Calculations on SnGeSi2O8 (Pm) with rigid-ion Morse (force field) yield a volume of 9.5 Å³ per atom.
With DFT (r2SCAN), we obtain for orthorhombic scandium lutetium tantalum oxide ScLu2TaO7 (Cmcm) an energy of formation of -3.61 eV per atom.
With DFT (r2SCAN), we obtain for calcite-type FeBO3 (R-3c) a lattice constant a of 4.625 Å, a lattice constant c of 14.45 Å, a density of 4.269 g/cm³, a mean distance to the nearest neighbour of 1.509 Å, a shortest distance from Fe to its first shell of neighbours of 2.025 Å and a longest distance from Fe to its first shell of neighbours of 2.025 Å. Measurements on it find a = 4.628, c = 14.488 Å (calcite type, 298 K, X-ray powder diffraction) and a density of 4.28 g/cm³ (trigonal, 298 K, X-ray density).
With CHGNet 0.3.0 (machine-learned potential), we obtain for a two-dimensional structure of ZrSiTe (+1% uniaxial strain along the shortest lattice vector) a lowest optical phonon at the zone centre (negative if imaginary) of 33.42 cm⁻¹.
With HSE12s, we obtain for V2CrMn3 (R-3m) (on the lattice of Mo2CrMn3) a theoretical band gap of 0.00 eV.
With DFT (LDA), we obtain for trigonal barium scandium cobalt oxide BaScCoO6 (P312) (fixed BaScIrO6 cell) a density of states within about 0.2 eV of the Fermi level of 0.661 states/eV per atom, a spin polarisation near the Fermi level of -99.77 % and a largest spin moment on one atom of 1.474 μB.
With PET-MAD-S 1.6 (machine-learned potential), we obtain for Ga2BiSb (Pmm2) an energy relative to the P-4m2 order with 17% unlike pairs of 2.619 meV/atom.
Calculations on trigonal lead zirconium oxide Pb2ZrO6 (P-3m1) with DFT (r2SCAN) yield a mean electron mass of 0.20 electron masses.
With WC, we obtain for γ-Ti3O5 (remark: doubtful: it includes the strain energy of another functional's geometry) an energy of formation of -3.12 eV per atom. When Ti3O5 (α) is measured, the formation enthalpy is -2459.1 kJ/mol, or -3.1859 eV/atom (single crystal, 298.15 K).
With BEEF-vdW, we obtain for Sr2Ni2Al (Immm) an energy of formation of -0.23 eV per atom.
With DFT (r2SCAN), we obtain for monoclinic MgPbAsO4F (C2/c) a hole mass (harmonic mean over directions) of 1.853 m_e.
Calculations on Co3NiAl2 (Cm) (+1.6% biaxial strain in the (100) plane) with DFT-PBEsol yield a density of states within about 0.2 eV of the Fermi level of 1.077 states/eV per atom, a spin polarisation near the Fermi level of -38.01 %, a largest spin moment on one atom of 1.142 μB, an energy relative to the unstrained cell of 0.857 meV/atom and a mean in-plane stress, positive in tension of 0.745 GPa.
Calculations on hexagonal YNi2Al3 intermetallic (P6/mmm) with DFT-PBE yield a largest spin moment on one atom of 0.000 μB.
With BEEF-vdW, we obtain for Sn2Ge2Si3 (R3m) an energy of formation of 0.13 eV per atom.
Calculations on monoclinic C2H9N4Te4P (Cc) with HSE06+D3(BJ) yield a theoretical band gap of 1.94 eV.
With MACE-MPA-0 (machine-learned potential), we obtain for Nb2AuAl3 (R-3m) a volume of 16.3 Å³ per atom.
Calculations on monoclinic cesium titanium oxide Cs4TiO4 (C2/m) with N12 (remark: doubtful) yield a mean electron mass of 2.30 electron masses.
Calculations on FeBi2 (I4/mcm) (spins up-up-down-down) with DFT-PBEsol yield a net moment of 0.00 μB per atom.
With MACE-MPA-0 (machine-learned potential), we obtain for trigonal CoAgCuAl5 intermetallic (P3m1) (remark: without LO-TO splitting) a top optical phonon of 328 cm⁻¹.
With PET-OMat-S (machine-learned potential), we obtain for rhombohedral platinum copper fluoride PtCuF6 (R-3) (at 4 GPa) a volume of 11.8 Å³ per atom. In experiments on PtCuF6 (P-1) at ambient pressure, the volume is 12.28 Å³/atom (diffraction).
With DFT (r2SCAN), we obtain for 1T-HfS2 a theoretical smallest direct gap of 2.209 eV.
Calculations on double perovskite OsCdBa2O6 with DFT-PBEsol yield a net moment of 0.20 μB per atom.
Calculations on tetragonal VFe3 intermetallic (I4/mmm) with PET-OMat-S (machine-learned potential) yield a volume of 11.8 Å³ per atom.
Calculations on monoclinic manganese tungsten selenide MnWSe4 (P2/c) with DFT-PBEsol yield a net moment of 0.26 μB per atom.